Q: What does rev-vdW-DF2 give for PtSeTe (P3m1, #156)?
A: The density of states within about 0.4 eV of the Fermi level is 0.341 states/eV per atom.

Task: estimate the DFT (PBEsol) result for intermetallic AgPtCu (P3m1, #156).
Answer: density of states within about 0.4 eV of the Fermi level 0.372 states/eV per atom

Q: What does HSE03 give for a neutral Al-on-In antisite defect (Al_{In}) (site 1 of 3) in In3Al2P3As2 (Cm, #8) (30-atom supercell)?
A: The calculated widest gap near the Fermi level is 1.383 eV and the calculated gap between filled and empty levels is 1.383 eV.

Q: What does HSE06@PBE give for a free-standing 2D crystal of 3R-MoS2 (R3m, #160) (thickness of 3 layers)?
A: The calculated smallest direct gap is 2.287 eV.

Task: estimate the PBE+D3 result for a free-standing 2D crystal of InGaSSe (R3m, #160) (thickness of 4 layers) (remark: doubtful).
Answer: electron affinity 3.91 eV

Task: estimate the DFT (PBE) result for a thin (111)-oriented layer of Au (t ≈ 9 Å, outermost Au atoms replaced with Fe).
Answer: net moment 0.75 μB per atom

Q: What does PET-OMat-S+D3(BJ) (machine-learned potential) give for Zn substituting for B in InBP2 (P-4m2) (1 in 8)?
A: The substitution energy is -1.42 eV.

Q: What does DFT (PBE) give for the (110) surface of beta-LiAl (Fd-3m) (11.2 Å film)?
A: The work function is 4.04 eV.

Q: What does r2SCAN+D3(BJ) give for the (10-10) facet of wurtzite AlN (8.1 Å thick film) (remark: doubtful: it includes the strain energy of another functional's geometry)?
A: The surface energy is 2.66 J/m².

Q: What does DFT (PBE) give for the cadmium magnesium zinc selenide CdMgZn2Se4 (P-42m, #111) (remark: doubtful)?
A: The mean electronic relative permittivity is 6.666 and the long-wavelength refractive index (mean over directions) is 2.582.

Q: What does PBEsol+D3(BJ) give for BaBiO2Cl (Cmcm) (remark: doubtful: it includes the strain energy of another functional's geometry)?
A: The energy of formation is -2.16 eV per atom.

Task: estimate the PBE0@PBE result for As2S2Se (I4_1md, #109).
Answer: calculated band gap 3.10 eV
Experiment gives As2S2Se (amorphous) an optical gap of 1.79 eV (298 K, photon energy where absorption coefficient is about 8 cm-1, optical transmission).

Q: What does DFT (r2SCAN) give for the (1 1 0) facet of monteponite (CdO) (9.9 Å thick film)?
A: The density of states within about 0.2 eV of the Fermi level is 0.128 states/eV per atom.

Q: What does hybrid DFT (HSE06) give for the (0 0 1) facet of nickel tungsten oxide NiWO4 (P2/c, #13) (7.4 Å thick film)?
A: The net moment is 0.33 μB per atom.

Task: estimate the DFT (r2SCAN) result for PtPd2Ni (R3m) (remark: doubtful).
Answer: net moment 0.41 μB per atom

Q: What does DFT (LDA) give for YSc2F9 (P-3m1) (remark: doubtful)?
A: The mean electron mass is 1.96 electron masses.

Q: What does hybrid DFT (HSE06) give for YSc2N3 (Immm)?
A: The calculated smallest direct gap is 1.621 eV.

Task: estimate the r2SCAN+rVV10 result for a neutral vacancy (Vac_{Te}) in Te-I (vs. pure elements, 27 atoms/cell) (remark: doubtful: it includes the strain energy of another functional's geometry).
Answer: defect formation energy 0.64 eV
When Te (P3121) is measured, the vacancy formation energy is 0.8 eV (single crystal, approximate, from quenched-in acceptor concentration attributed to vacancies, quenching).

Q: What does HSE06+D3(BJ) give for the (1 1 0) facet of tiemannite (HgSe) (15.5 Å thick film)?
A: The calculated smallest direct gap is 0.685 eV.
As measured, bulk HgSe (F-43m) has a band gap of 0.0 eV (zero-gap material).

Task: estimate the DFT (LDA) result for Zr2GeSi3N8 (C2/m, #12) (remark: doubtful: the cell and its end members may not have kept one structure).
Answer: energy of mixing from Ge3Si3N8 and Zr3Si3N8 in the R-3m structure 70.31 meV/atom

Q: What does optB88-vdW give for a sheet of rucklidgeite (PbBi2Te4) (R-3m) (1 layer)?
A: The cleavage energy is 0.37 J/m².

Q: What does DFT (PBE) give for L12 Ag3In?
A: The energy of formation is -0.04 eV per atom.

Q: What does r2SCAN+D4 give for the (1 0 0) facet of cadmium zinc sulfide Cd2ZnS3 (C2, #5) (18.0 Å thick film) (remark: doubtful: it includes the strain energy of another functional's geometry)?
A: The surface energy is 0.58 J/m².

Task: estimate the DFT (PBE) result for the (0 1 0) facet of fergusonite LaNbO4 (5.7 Å thick film).
Answer: electron affinity 2.38 eV

Task: estimate the hybrid DFT (HSE06) result for a free-standing 2D crystal of titanium sulfide TiS3 (P2_1/m, #11) (thickness of 3 layers) (remark: doubtful: the run may have ended in a false, metastable or unconverged electronic or spin state).
Answer: calculated band gap 1.08 eV
As measured, bulk TiS3 (P21/m) has an optical gap of 1.0 eV (rounded literature value).

Q: What does DFT (PBEsol) give for intermetallic Ni6CuIn5 (Pmm2, #25)?
A: The density of states within about 0.4 eV of the Fermi level is 0.524 states/eV per atom.

Task: estimate the PET-OMat-S (machine-learned potential) result for intermetallic TaNbCo6 (P4/mmm, #123).
Answer: shear modulus (Hill average) 114.1 GPa, Young's modulus (Hill average) 290.4 GPa, elastic constant C11 307.4 GPa, elastic constant C12 164.8 GPa, elastic constant C13 165.0 GPa and elastic constant C33 307.5 GPa

Q: What does DFT (PBE) give for the (010) surface of GaNbO4 (Cmmm) (13.4 Å film)?
A: The ionization potential is 7.33 eV.

Task: estimate the MACE-MPA-0 (machine-learned potential) result for ScInN2 (P4/mmm).
Answer: shear modulus (Hill average) 115.4 GPa, Young's modulus (Hill average) 285.4 GPa, elastic constant C11 362.9 GPa, elastic constant C12 75.88 GPa, elastic constant C13 110.8 GPa and elastic constant C33 306.9 GPa

Q: What does DFT (LDA) give for a neutral Ge vacancy defect (Vac_{Ge}) (site 3 of 4) in SiGe (Pm, #6) (32-atom supercell)?
A: The calculated gap between filled and empty levels is 0.000 eV.

Task: estimate the DFT (PBEsol) result for CdMnSeTe (R3m, #160) (remark: not the ground state).
Answer: energy of formation -0.22 eV per atom

Task: estimate the r2SCAN+D3(BJ) result for an As-for-Te substitution (As_{Te}) (6-fold site) in Sb2Te3 (R-3m, #166) (16.7% As doping).
Answer: calculated gap between filled and empty levels 0.000 eV